Computed values

Within HSE06+D3, AlB2-type hafnium diboride (P6/mmm) is found to have an E_f of -1.19 eV atom⁻¹. When it is measured, the formation enthalpy is -323.3 kJ/mol (298 K, Langmuir evaporation near 2600 K).

Within HSE06, rock-salt strontium monotelluride is found to have a second-order elastic constant C33 of 79.6 GPa, a second-order elastic constant C44 of 15.9 GPa and a second-order elastic constant C66 of 15.9 GPa.

Within r2SCAN+rVV10, gray arsenic is found to have a second-order elastic constant C33 of 28.1 GPa, a second-order elastic constant C44 of 39.1 GPa and a second-order elastic constant C66 of 45.3 GPa. Experimentally, it has a C33 of 58.7 GPa (single crystal, ultrasonic pulse echo), a C44 of 22.5 GPa (single crystal, ultrasonic pulse echo) and a C66 of 50 GPa (single crystal, ultrasonic pulse echo).

triphylite (lithium ferrophosphate) was studied in r2SCAN, where its mean atomic volume equals 10.3 A^3/atom. In the lab, it shows a volume of 10.41 Å³/atom (diffraction).